DFT results

Pd₃Ni₃Mn₂N₂ in P4mm, no. 99, +1.6% uniaxial strain along [001] by PBE -> strain averaged over the two transverse directions -0.970 %
rocksalt lithium chloride, -2% biaxial strain in the (110) plane by LDA -> calculated bandgap energy 6.28 eV; vs experiment: unstrained LiCl (NaCl structure, Fm-3m): band gap = 9.5 eV (approximate value)
Fe3Co2Ni7 in P-4m2, +1.2% biaxial strain in the (001) plane by PBEsol -> average volume per atom 10.7 Å³/atom
GeSi3 in P21/m by PBE -> a-axis length 6.433 Å, lattice constant b 3.896 Å, unit-cell edge length c 6.746 Å, D_calc 3.082 g/cm^3, average nearest-neighbor distance 2.380 Å, β (conventional cell) 90.02 degrees
Ca₆BiSiN₂ in Fm3̄m, no. 225 by MACE-MPA-0 (machine-learned potential) -> bulk elastic modulus 47 GPa
Zr₂NiZnGe₂ in Immm, no. 71, -2.4% biaxial strain in the (010) plane by PBEsol -> largest Ni–ligand distance in the first coordination shell 2.965 Å, out-of-plane strain normal to (010) 1.957 %
zincblende gallium phosphide in F4̄3m, no. 216, -2% uniaxial strain along [110] by PBEsol -> electron effective mass m* 0.31 m0; vs experiment: unstrained GaP (F-43m): electron mass = 0.34 m_e (minimum on [100] axis, liquid-helium temperature)
Ru2Co2NiSi10 in R3m by PBEsol -> average volume per atom 13.5 Å³/atom
Hg4SeTe3 in P3m1 by PBEsol -> elastic tensor component C44 11.39 GPa, polycrystalline Poisson's ratio ν (Hill average) 0.360, polycrystalline longitudinal sound velocity 2.779 km s⁻¹, transverse sound velocity vt of the polycrystalline aggregate 1.300 km s⁻¹, Debye temperature from elastic constants 135.5 K
rocksalt silver chloride by PBE -> average volume per atom 22.0 Å³/atom; vs experiment: volume = 21.33 Å³/atom (diffraction)
TiTaCo₂ in Pmm2, no. 25 by SevenNet-0 (machine-learned potential) -> ΔEf -0.29 eV/atom
manganese disulfide in Pnnm, no. 58, +3% biaxial strain in the (001) plane by PBE (remark: doubtful) -> mean density of states in a window of roughly ±0.2 eV centred on EF 0.289 states/eV per atom
strontium carbide-II in C2/c, no. 15 by rSCAN -> electron effective mass m* 0.52 m0
cubic potassium bismuthide in Fm3̄m, no. 225 by r²SCAN -> a-axis length 8.602 Å, D_calc 3.405 g/cm^3, average nearest-neighbor distance 3.725 Å; vs experiment: a = 8.805 Å (BiF3 type); K3Bi (P63/mmc): density = 2.98 g/cm³
SnGe4Si in C2 by PET-OMAD-S (machine-learned potential) -> Debye temperature from elastic constants 284.6 K
calcium metavanadate in C2/m, no. 12 by PBE -> lowest optical phonon frequency at Γ (imaginary shown as negative) 76.39 cm-1, mean clamped-ion dielectric constant 3.772, long-wavelength refractive index n∞ averaged over polarisation directions 1.942